Calculated properties

Crystal; Symmetry; System; experimental value; Theory; Remark; Result
CoIn8; P-62m; (10-10) surface, 20.2 Å film; -; HISS; -; computed energy band gap 0.00 eV
Hf₃ZrC₂N₂; P4mm; V_{Hf}× (site 3 of 3), 32-atom cell, from the pure elements; -; SevenNet-0 (machine-learned potential); -; formation enthalpy 3.69 eV
CoAl3; Cmcm; neutral Co vacancy, 24-atom cell, Al-rich; -; vdW-DF-cx; doubtful: it includes the strain energy of another functional's geometry; formation enthalpy 0.46 eV
Cs₂Fe₄SbP₃; Amm2; -; -; TM; doubtful: it includes the strain energy of another functional's geometry; heat of formation -0.30 eV atom⁻¹
VIrGa; P6̄2m; -; -; PET-OMat-S (machine-learned potential); -; "elastic tensor component C44 66.05 GPa; VRH Poisson's ratio 0.321; vL (polycrystal) 5.057 km/s; polycrystalline shear wave velocity 2.597 km/s; elastic-constant Debye temperature TD 356.9 K"
Ba2GaSnAs; P21/m; (010) surface, 6.9 Å film; -; HSE06; doubtful: it includes the strain energy of another functional's geometry; surface energy 0.67 J/m2
Fr₃Ag₃Sb₂; R3̄m; -; -; HSE06; -; V/N 40.3 Å^3/atom
Bi2Se2Te; R3m; sheet, 2 layers; bulk Bi2Se2Te (alloy, R-3m): band gap = 0.25 eV (ARPES at 10-80 K); r2SCAN+D3(BJ); -; computed energy band gap 0.69 eV
gahnite (ZnAl₂O₄); -; -; formation enthalpy = -3.058 eV/atom (gahnite, 298 K); HSE06; doubtful: it includes the strain energy of another functional's geometry; heat of formation -2.80 eV atom⁻¹
CsRb₂OsO₄; I4̄m2; Rh_{Os}, 1 in 4; -; r2SCAN; doubtful: the cells may differ in a second way, such as a distortion that only some of them made, so their differences needn't come from the stated change; "average DOS within approximately ±0.4 eV of the Fermi level 0.228 states/eV per atom; spin polarization near the Fermi level 44.72 %"
SrIrZnO₅; C2/c; V_{O}× (site 1 of 3), 32-atom cell, from the pure elements; -; PBEsol; doubtful; formation enthalpy 2.41 eV
IrCo; -; (010)-oriented film, about 8 Å thick ({0001} on the underlying hexagonal axes), with Pt for the outermost Co; -; r2SCAN; -; "average DOS within approximately ±0.2 eV of the Fermi level 1.050 states/eV per atom; spin polarization near the Fermi level 10.33 %; highest spin magnetic moment among all atomic sites 1.997 μ_B"
V₇Co; I4/mmm; (100) facet, 10.3 Å film; -; PBEsol; -; average DOS within approximately ±0.2 eV of the Fermi level 1.069 states/eV per atom
HfRh6Si4; P-6m2; -; -; rVV10; -; average DOS within approximately ±0.4 eV of the Fermi level 0.413 states/eV per atom
HfSe₂; -; Te_{Se} in a sheet, 1 in 32; -; PBEsol; -; ionization energy 5.40 eV
Mg₂Zn₃S₄Se; I4̄m2; (100) facet, 5.8 Å film; -; r2SCAN; -; ionization energy 5.97 eV
TiTa₂Nb₂; C2/m; (110) facet, 8.7 Å film; -; r2SCAN+SOC; -; surface energy 2.54 J/m2
BaNi₃; R3̄m; (112̄0) facet, 10.2 Å film; -; HISS; doubtful: it includes the strain energy of another functional's geometry; surface energy 1.02 J/m2
baddeleyite-type TaNO; -; Cu_{Ta}, 1 in 8; -; r2SCAN+rVV10; -; "net spin magnetisation per cell 2 μ_B; highest spin magnetic moment among all atomic sites 0.597 μ_B"
Pd₇SnGe₂; I4/mmm; -; -; HSE06; -; computed energy band gap 0.00 eV
Cd8S3Se5; P3m1; As substituting for Se (site 2 of 5), 1 in 15; -; DD-PBE0; doubtful: differences from other cells or methods may come from unequal k-meshes, smearings or other settings; computed widest gap in the density of states around EF 0.857 eV
Nb₅W₃; P4/mmm; (110) facet, 11.4 Å film; -; HSE06; doubtful: it includes the strain energy of another functional's geometry; surface energy 2.79 J/m2
ordered ZnS₀.₂₅Te₀.₇₅; I4̄2m; (100) facet, 5.9 Å film; -; HSE06; -; surface energy 0.26 J/m2
Mg₃Y₃Au₂Ga; P6̄2m; Au_{Y}×, 27-atom cell; -; PBEsol; -; average DOS within approximately ±0.4 eV of the Fermi level 0.619 states/eV per atom